DFT results

When cotunnite SrF2 is calculated with HSE06+BSE, the binding energy of the lowest Q = 0 exciton is 1.300 eV, the E_X (lowest bright state) is 8.110 eV and the n(589 nm) with excitonic effects is 1.584. Experimentally, it has a refractive index of 1.482 (at 589 nm, 9-coordinate polymorph).
When Ag2CdGeS3Se (space group Cm) is calculated with HSE06 hybrid DFT, the formation enthalpy is -0.43 eV atom⁻¹.
When Ca3SrNb2O9 (space group P-3m1) is calculated with r2SCAN meta-GGA, the theoretical band-gap energy is 3.49 eV.
We ran HSE03 on KRbS (space group P6_3/mmc) and found that its theoretical band-gap energy is 2.61 eV.
When Cr6ZnSi (space group P4/mmm) is calculated with PET-OMat-S (machine-learned potential), the lowest zone-centre optic mode frequency (negative when imaginary) is 140.2 cm-1.
We ran GLLB-SC on BeCdSSe (space group Pmm2) and found that its CBM effective mass is 0.22 m_0.
When GaAl2BP4 (space group R3m) (+1.2% biaxial strain in the (0001) plane) is calculated with r2SCAN meta-GGA, the relative change in the (0001) interplanar spacing is -0.515 %.
We ran MACE-MPA-0 (machine-learned potential) on InZrCu4 (space group F-43m) and found that its longitudinal acoustic velocity (polycrystalline average) is 4.512 km s⁻¹, its transverse elastic wave velocity in the polycrystal is 2.234 km s⁻¹ and its elastic Debye temperature θ_D is 304.4 K.
When ZnCdH2O2F2 (space group Pm) is calculated with r²SCAN+D3(BJ)-ATM, the theoretical E_g^dir is 2.910 eV.
We ran rev-vdW-DF2 on orthorhombic SiS2 (space group Ibam) (-1% uniaxial strain along [100]) (remark: without LO-TO splitting) and found that its highest phonon wavenumber at q = 0 (without LO–TO splitting) is 600 cm-1. When unstrained SiS2 (bulk chain structure of edge-sharing tetrahedra, Ibam) is measured, the highest zone-centre phonon is 630 cm⁻¹ (Raman).
When InGaY2N4 (space group R3m) (+3.6% uniaxial strain along [11-20], other dimensions held) is calculated with DFT (PBEsol) (remark: doubtful), the ε(0) is 15.3.
We ran HSE06 hybrid DFT on RbSr2O6At (space group R-3) and found that its theoretical E_g^dir is 3.462 eV and its hole effective mass (harmonic mean over directions) is 2.869 m_0.
When Ir2RhAl3 (space group Cmmm) (+2% biaxial strain in the (001) plane, other dimensions held) is calculated with DFT-LDA, the density of states N(E) averaged over approximately E_F ± 0.2 eV is 0.381 states/eV per atom.
We ran r²SCAN+SOC on RbHg4P2Bi (space group R-3m) (remark: doubtful: it includes the strain energy of another functional's geometry) and found that its formation enthalpy is -0.09 eV atom⁻¹.
We ran r2SCAN meta-GGA on LaAg2Al2 (space group I4/mmm) (-1.5% biaxial strain in the (110) plane) and found that its density of states N(E) averaged over approximately E_F ± 0.2 eV is 0.531 states/eV per atom, its E_strained − E_unstrained is 3.352 meV/atom and its average in-plane normal stress (+ tensile, − compressive) is -1.702 GPa.
We ran r2SCAN meta-GGA on Zr3Te (space group Pm-3m) (remark: doubtful) and found that its ⟨v_F⟩ is 3.590 10⁵ m/s.